Computed values

According to PET-OMat-S (machine-learned potential), B2 CoFe (-2.4% (001) biaxial strain) has a lowest ω_opt(Γ) (< 0 if imaginary) of 241.5 cm-1.
At the optB88-vdW level, Zn6SSe3Te2 (space group #156) shows a computed smallest valence-to-conduction band gap at the same k-point of 0.376 eV.
At the PBE level, Mg10GeBi (space group C2) (+2.4% biaxial strain in the (001) plane) shows a density of states N(E) averaged over approximately EF ± 0.4 eV of 0.440 states/eV per atom and a direction-averaged in-plane stress σip (positive for tension) of 1.202 GPa.
Experiment gives unstrained Re (P63/mmc) a volume of 14.71 Å³/atom (diffraction). According to PET-OMAD-S (machine-learned potential), hcp rhenium (space group #194) (+0.75% (0001) biaxial strain) has a volume of 14.7 A^3/atom.